KC2O2N5 (P-1): calculated and measured properties

Volume
- calculated, DFT (r2SCAN): 13.01 Å³/atom
- lab: 12.72 Å³/atom (100 K, diffraction)